With r2SCAN, we obtain for tetragonal GaHf2In (P4/mmm, No. 123) a mean atomic volume of 19.7 Å³ per atom.
Calculations on cubic Cl6GdK2Li (Fm-3m, No. 225) with r²SCAN+rVV10 yield a mean atomic volume of 26.8 Å³ per atom.
With r²SCAN+U, we obtain for monoclinic Cu2H3KO10Se2 (C2/m, No. 12) a mean atomic volume of 11.4 Å³ per atom.
When AlCl3O2S (P-1) is measured, the volume is 22.58 Å³/atom (168 K, diffraction). Calculations on triclinic AlCl3O2S (P-1, No. 2) with r²SCAN+rVV10 yield a mean atomic volume of 21.8 Å³ per atom.
With r2SCAN, we obtain for RbNdSi(CN2)4 (I-4) a mean atomic volume of 16.2 Å³ per atom.
Calculations on rhombohedral Cs3NbOS3 (R3m, No. 160) with r²SCAN+rVV10 yield a mean atomic volume of 32.6 Å³ per atom.
With r²SCAN+rVV10, we obtain for monoclinic C8H6O3W (P21/c, No. 14) a mean atomic volume of 11.2 Å³ per atom.
Calculations on cubic B12SnSr (Fm-3m, No. 225) with r2SCAN yield a mean atomic volume of 10.5 Å³ per atom.
Calculations on triclinic AgIrLa3 (P-1, No. 2) with r2SCAN yield a mean atomic volume of 29.6 Å³ per atom.
With r2SCAN, we obtain for K3PaV2O8 (C2/m) a mean atomic volume of 16.6 Å³ per atom.
With r2SCAN, we obtain for LaYCo2Ga2 (P-3m1) a mean atomic volume of 20.3 Å³ per atom.
Experimentally, NiRh2Se4 (C2/m) has a volume of 17.74 Å³/atom (diffraction). Calculations on cubic NiRh2Se4 (Fd-3m, No. 227) with r2SCAN yield a mean atomic volume of 18.7 Å³ per atom.
With r²SCAN+rVV10, we obtain for trigonal Br8Cd2Cs3K (P-3m1, No. 164) a mean atomic volume of 40.2 Å³ per atom.
Calculations on hexagonal GaSc6Sn2 (P-62m, No. 189) with r2SCAN yield a mean atomic volume of 23.1 Å³ per atom.
Calculations on rhombohedral RhSrZn2 (R-3m, No. 166) with r2SCAN yield a mean atomic volume of 21.7 Å³ per atom.
With r2SCAN, we obtain for hexagonal Mg15Sc (P-6m2, No. 187) a mean atomic volume of 22.8 Å³ per atom.
With r2SCAN, we obtain for hexagonal NbNiSn (P63/mmc, No. 194) a mean atomic volume of 16.3 Å³ per atom.
Calculations on cubic Se4ZnZr2 (Fd-3m, No. 227) with r2SCAN yield a mean atomic volume of 23.7 Å³ per atom.
Calculations on Y2Cu3Ga (Imm2) with r2SCAN yield a mean atomic volume of 19.2 Å³ per atom.
Calculations on orthorhombic MoTa4W3 (Pmmm, No. 47) with r2SCAN yield a mean atomic volume of 16.8 Å³ per atom.
With r2SCAN, we obtain for ErOsB2 (Pnma) a mean atomic volume of 12.2 Å³ per atom.
Calculations on rhombohedral Ag4Zn (R-3m, No. 166) with r2SCAN yield a mean atomic volume of 16.7 Å³ per atom.
Calculations on monoclinic Ag7Pd5 (C2/m, No. 12) with r2SCAN yield a mean atomic volume of 16.2 Å³ per atom.
With r2SCAN, we obtain for trigonal BaLaNi2P2 (P-3m1, No. 164) a mean atomic volume of 20.6 Å³ per atom.